Ti2RhPtGe2 (space group P-6m2) / DFT (PBEsol) / K0 188 GPa
Ga₄TeSe₂S (space group Pm, monoclinic) / MACE-MPA-0+D3(BJ) (machine-learned potential) / K0 31 GPa
HgAgLiSiSe₃Te (space group P1, triclinic) / DFT (PBEsol) / K0 40 GPa
Mg₃SrGe₂ (space group Pn3̄m, cubic) / PET-OMAD-S (machine-learned potential) / K0 40 GPa
Sn₂NiInPd (space group P3m1, trigonal) / SevenNet-0 (machine-learned potential) / K0 87 GPa
RbCs₃S₂ (space group P4̄m2, tetragonal) / DFT (PBEsol) / K0 16 GPa
BiRbTe₂ (space group R3̄m, rhombohedral) / DFT (PBEsol) / K0 27 GPa
Sc6InGa2S3 (space group C2/m) / DFT (PBEsol) / K0 87 GPa
AlCuRu₂ (space group Pmmm, orthorhombic) / DFT (PBEsol) / K0 230 GPa
chalcopyrite CuInS2 (space group I-42d) / DFT (r2SCAN) / K0 74 GPa [observed: bulk modulus 75 GPa]
LiAuH2 (space group R-3m) / vdW-DF2 / K0 29 GPa
HfNbTi2C4 (space group Pmm2) / DFT (PBEsol) / K0 274 GPa
Ga₅P₄Sb (space group I4̄, tetragonal) / PET-OMat-S (machine-learned potential) / K0 66 GPa
Ga₃AlIn₂P₄Sb₂ (space group Cm, monoclinic) / DFT (PBEsol) / K0 62 GPa
NbIrSn (space group F-43m) / DFT (PBEsol) / K0 190 GPa
MnCd₃Se₄ (space group R3m, rhombohedral) / PET-OMat-S (machine-learned potential) (remark: not the ground state) / K0 45 GPa
ZnCdCa₂Se₄ (space group Amm2, orthorhombic) / PET-MAD-S 1.6 (machine-learned potential) / K0 43 GPa
Ca2LaBiO6 (space group R-3) / SevenNet-l3i5 (machine-learned potential) / K0 99 GPa
AuLaMgP₂ (space group P3m1, trigonal) / PET-OMAD-S (machine-learned potential) / K0 81 GPa
MoTe₃S₈ (space group R3̄m, rhombohedral) / rVV10 / K0 35 GPa
GaPt₂Mg (space group I4/mmm, tetragonal) / DFT (PBEsol) / K0 172 GPa
AuLa₂Ca (space group R3̄m, rhombohedral) / DFT (PBEsol) / K0 22 GPa
AgPtRhNb (space group I4̄m2, tetragonal) / DFT (PBEsol) / K0 238 GPa
NbTaVC₃ (space group P3̄m1, trigonal) / DFT (PBEsol) / K0 324 GPa
NbHf₃C₂N₂ (space group P6̄m2, hexagonal) / hybrid DFT (HSE06) / K0 268 GPa
Zn5Se3Te2 (space group R3m) / DFT (PBEsol) / K0 58 GPa
Rb₂K₂Cs₄SeS₃ (space group Fmm2, orthorhombic) / PET-MAD-S 1.6+D3(BJ) (machine-learned potential) / K0 17 GPa
KNaSn2Bi2 (space group P4mm) / PET-MAD-S 1.6 (machine-learned potential) / K0 18 GPa
HgRuMo (space group I4mm, tetragonal) / HSE12s / K0 164 GPa
ZnNb₅ (space group Cmmm, orthorhombic) / DFT (PBEsol) / K0 174 GPa
CdZn₃SSe₂Te (space group P1, triclinic) / PET-OMat-S (machine-learned potential) / K0 51 GPa
GaInMgTe₄ (space group I4̄, tetragonal) / DFT (PBEsol) / K0 28 GPa